DFT results

With SOGGA, we obtain for monoclinic Ag₂HfSe₃ (space group C2/m, #12) (remark: doubtful: it includes the strain energy of another functional's geometry) a formation energy of -0.6 eV atom⁻¹.

Calculations on monoclinic C₅H₄Br₂OS₂ (space group C2/c, #15) (at 3 GPa) with rVV10 yield an electron effective mass m* of 0.90 m_0.

Calculations on hexagonal BaHSeI (space group P6₃mc, #186) with DFT (PBEsol) yield a lowest zone-centre optic mode frequency (negative when imaginary) of 30.64 cm⁻¹, a direction-averaged optical dielectric constant of 3.843, an isotropically averaged refractive index n(λ → ∞) of 1.960 and a birefringence Δn (ne − no) of -0.071.

With MACE-MPA-0 (machine-learned potential), we obtain for trigonal VWZn (space group P3m1, #156) a bulk elastic modulus of 183 GPa.

With r²SCAN+rVV10, we obtain for LaCe2Fe3Ge9 (space group Fmm2) (+1.5% biaxial strain in the (001) plane) a density of states within about 0.4 eV of the Fermi energy of 1.196 states/eV per atom.

Calculations on tetragonal Sc₂MoO₆ (space group I-42m, #121) with DFT (PBEsol) yield a formation energy of -2.9 eV atom⁻¹.

With MACE-MPA-0+D3(BJ) (machine-learned potential), we obtain for rhombohedral Mg₄Zn₃O₇ (space group R-3m, #166) (-1% biaxial strain in the (0001) plane) an elastic strain energy of 2.158 meV/atom and an average in-plane stress (σxx + σyy)/2 (tensile > 0) of -3.642 GPa.

Calculations on triclinic C₂₀H₁₇ClN₂O₄ (space group P1, #1) (at 1.5 GPa) with rVV10 yield a lattice parameter along the a axis of 5.242 Å, a cell parameter along the b axis of 8.893 Å, a unit-cell parameter c of 9.151 Å, a volumetric mass density of 1.625 g/cm^3, an average nearest-neighbor distance ⟨dNN⟩ of 1.170 Å and a minimum distance from O to its nearest neighbors of 1.467 Å. Experiment gives C20H17ClN2O4 (P1) a = 5.711, b = 9.011, c = 9.451 Å (single crystal, 296 K, single-crystal X-ray diffraction, on the paper's own axes).

With DFT (r2SCAN), we obtain for tetragonal WOs₂Ni (space group P4/mmm, #123) a bulk elastic modulus of 340 GPa.

With hybrid DFT (HSE06), we obtain for tetragonal NiGeO₂ (space group P4/nmm, #129) (remark: doubtful) a computed Eg (direct) of 1.947 eV.

With DFT (PBEsol), we obtain for tetragonal hafnium dioxide (-0.8% uniaxial strain along [110]) an electron effective mass m* of 0.84 m_0.

Calculations on rhombohedral Ca₄RuO₆ (space group R-3c, #167) (-2.4% uniaxial strain along [0001]) with DFT (r2SCAN) yield a maximum local spin moment of 1.489 μB, an elastic strain energy of 5.775 meV/atom and a uniaxial normal stress (compression negative) of -6.035 GPa.